DFT results

MACE-MPA-0 (machine-learned potential) gives cobalt monosilicide in Immm, orthorhombic (sheared by +3.38% between the [010] and [001] axes) (remark: without LO-TO splitting) a highest Γ-point phonon frequency of 424 cm⁻¹. When unstrained CoSi (B20 cubic, P213) is measured, the highest zone-centre phonon is 423.4 cm⁻¹ (single crystal, 40 K, inelastic neutron scattering).
BEEF-vdW gives BaOsO3 in Pm-3m, cubic (at 16 GPa) (remark: without LO-TO splitting) a highest Γ-point phonon frequency of 650 cm⁻¹.
HSE06 gives VSiGe in P3_212, trigonal (remark: without LO-TO splitting) a highest Γ-point phonon frequency of 376 cm⁻¹.
PBEsol gives ordered RbZnAs0.5Sb0.5 in P-6m2, hexagonal (remark: without LO-TO splitting) a highest Γ-point phonon frequency of 223 cm⁻¹.
rVV10 predicts that Ta2Se in P4/nmm, tetragonal (+1.6% uniaxial strain parallel to [100]) (remark: without LO-TO splitting) has a highest Γ-point phonon frequency of 205 cm⁻¹.
PET-OMat-S (machine-learned potential) gives Pt4NiPd3Si4 in I-42m, tetragonal (remark: without LO-TO splitting) a highest Γ-point phonon frequency of 449 cm⁻¹.
HSE06+D3 predicts that SICl in P1, triclinic (with the lattice vectors of SeICl) (remark: without LO-TO splitting) has a highest Γ-point phonon frequency of 507 cm⁻¹.
PBEsol gives Zr4C2SbS in P-6m2, hexagonal (remark: without LO-TO splitting) a highest Γ-point phonon frequency of 571 cm⁻¹.
PBEsol gives Y4SnN2S in P-6m2, hexagonal (remark: without LO-TO splitting) a highest Γ-point phonon frequency of 404 cm⁻¹.
PBEsol predicts that Ag5Sn in R32, rhombohedral (remark: without LO-TO splitting) has a highest Γ-point phonon frequency of 166 cm⁻¹.
PBEsol predicts that TaAuNi2 in I4/mmm (remark: without LO-TO splitting) has a highest Γ-point phonon frequency of 222 cm⁻¹.
r²SCAN+D3(BJ) predicts that NBrCl in P-1, triclinic (ε_biax = +2.4% in the (100) plane, all other strains zero) (remark: without LO-TO splitting) has a highest Γ-point phonon frequency of 2405 cm⁻¹.
PBEsol gives dialuminum triselenide in R-3c, rhombohedral (with the lattice vectors of Cr2Se3) (remark: without LO-TO splitting) a highest Γ-point phonon frequency of 384 cm⁻¹.
HSE06+D3 predicts that lithium metaborate in C2/c, monoclinic (remark: without LO-TO splitting) has a highest Γ-point phonon frequency of 1304 cm⁻¹.
PET-OMAD-S (machine-learned potential) gives Tl2AgRhH6 in P-3m1, trigonal (remark: without LO-TO splitting) a highest Γ-point phonon frequency of 1847 cm⁻¹.
MACE-MPA-0 (machine-learned potential) predicts that La2O in P6_3mc, hexagonal (remark: without LO-TO splitting) has a highest Γ-point phonon frequency of 247 cm⁻¹.